Simulation summary

crystal & space group & system & experiment & theory & remark & result \\
\hline
monoclinic TiGeSiO$_6$ & P2 & - & - & DFT-r2SCAN & - & electron effective mass 3.22 m_e \\
CaVAsO6 & Cm & - & - & vdW-DF & doubtful & hole mass (harmonic mean over directions) 6.789 m_e \\
tetragonal ordered Hf$_{0.5}$Zr$_{0.5}$O$_2$ & P$\bar{4}$m2 & at a pressure of 4 GPa & - & DFT-PBEsol & without LO-TO splitting & highest zone-center phonon 671 cm-1 \\
Ce2CoAgIn & Pmc21 & -1% biaxial strain in the (100) plane & - & DFT-PBE & - & longest distance from Co to its first shell of neighbours 2.834 Å; strain normal to the (100) plane 1.218 % \\
vacancy-ordered double perovskite cesium hexachlorotellurate(IV) & Fm$\bar{3}$m & +2% biaxial strain parallel to (001), zero out-of-plane strain & - & DFT-r2SCAN & - & static dielectric constant 7 \\
PtPdS4 & - & sheet, +3% biaxial strain in its plane & - & PBE0@PBE & - & theoretical smallest direct gap 2.209 eV \\
monoclinic Na$_2$Be$_2$O$_3$ & P2$_1$/c & applied [001]–[010] shear of +2.25% & - & DFT-PBEsol & - & mean distance to the nearest neighbour 1.800 Å; shortest distance from Na to its first shell of neighbours 2.186 Å; longest distance from Na to its first shell of neighbours 2.317 Å \\
M'-YTaO4 & P2/c & - & YTaO4 (C2/c): band gap = 5.0 eV (transmittance) & RPBE & - & theoretical smallest direct gap 4.482 eV \\
monoclinic germanium oxide & C2/c & - & GeO2 (P42/mnm): volume = 9.26 Å³/atom (diffraction) & DFT-PBE & - & volume 17 Å³/atom \\
orthorhombic Hf$_4$CN$_3$ & Cmmm & +1% biaxial strain parallel to (100) & - & DFT-r2SCAN & - & longest distance from Hf to its first shell of neighbours 2.326 Å; strain normal to the (100) plane -0.588 % \\
orthorhombic ordered W$_{0.25}$Mo$_{0.75}$S$_2$ & Pmm2 & +1.5% biaxial strain parallel to (010), zero out-of-plane strain & - & GFN1-xTB (tight binding) & doubtful: it relaxed to a cell whose proportions differ from the given one's by over 8% & hole mass (harmonic mean over directions) 0.911 m_e; energy relative to the unstrained cell 4.888 meV/atom; mean in-plane stress, positive in tension 2.902 GPa \\
WSSe & - & freestanding sheet, uniaxial strain of +0.75% parallel to the shortest primitive vector & - & DFT-r2SCAN & doubtful & ionization potential 5.3 eV \\
rock-salt tin monotelluride & Fm$\bar{3}$m & - & shear modulus = 20.8 GPa (isotropic average of measured elastic constants), Young's modulus = 51.2 GPa (ultrasonic pulse echo), C11 = 109.3 GPa (cubic, 293 K), C12 = 2.1 GPa (cubic, 293 K), C44 = 11.72 GPa (298 K), Poisson's ratio = 0.267 (isotropic average of measured elastic constants) & PET-OMat-S (machine-learned potential) & - & shear modulus (Hill average) 21.08 GPa; Young's modulus (Hill average) 53.90 GPa; elastic constant C11 106.9 GPa; elastic constant C12 7.38 GPa; elastic constant C44 10.83 GPa; Poisson's ratio (Hill average) 0.279 \\
tetragonal Al$_2$NP & P$\bar{4}$m2 & - & - & DFT-r2SCAN & - & transverse speed of sound in a polycrystal 5.074 km/s; elastic Debye temperature 686.8 K \\
cubic ThFe$_2$ & Fd$\bar{3}$m & at a pressure of 6 GPa & - & r2SCAN+rVV10 & - & magnetic moment 1.2 μB/atom \\
tetragonal HfVNiSi$_2$ & I$\bar{4}$m2 & - & - & SevenNet-l3i5 (machine-learned potential) & - & formation energy -0.6 eV/atom \\
monoclinic ordered Rb$_{0.4}$K$_{0.6}$Cl & C2/m & +2% biaxial strain parallel to (001), zero out-of-plane strain & - & PBE0@PBE & - & theoretical smallest direct gap 7.210 eV \\
monoclinic ordered NiSi$_{0.25}$Ge$_{0.75}$ & Pm & - & - & DFT-r2SCAN & - & density of states within about 0.2 eV of the Fermi level 0.297 states/eV per atom \\
orthorhombic Pb$_2$AsI & Amm2 & at a pressure of 3 GPa & - & rev-vdW-DF2 & - & lattice constant a 4.485 Å; lattice constant b 4.417 Å; lattice constant c 12.16 Å; density 8.497 g/cm³; mean distance to the nearest neighbour 2.923 Å; shortest distance from Pb to its first shell of neighbours 2.684 Å \\
trigonal WMoS$_2$Se$_2$ & P3m1 & ε_[11$\bar{2}$0] = +2%, uniaxial & - & PET-OMat-S+D3(BJ) (machine-learned potential) & - & volume 19 Å³/atom \\
tetragonal GeSc$_2$Te$_4$ & I$\bar{4}$m2 & - & - & DFT-PBEsol & - & volume 28 Å³/atom \\
tetragonal hafnium germanate & I$\bar{4}$m2 & - & - & MACE-MPA-0 (machine-learned potential) & - & shear modulus (Hill average) 62.72 GPa; Young's modulus (Hill average) 167.3 GPa; elastic constant C11 279.1 GPa; elastic constant C12 93.26 GPa; elastic constant C13 128.4 GPa; elastic constant C33 254.1 GPa \\
trigonal WMoS$_3$Te & P3m1 & -1.5% biaxial strain parallel to (0001) & - & PBE0@PBE & - & theoretical band gap 1.6 eV \\
trigonal ordered In$_{0.5}$Ga$_{0.5}$As & P3m1 & - & - & DFT-PBEsol & - & volume 25 Å³/atom \\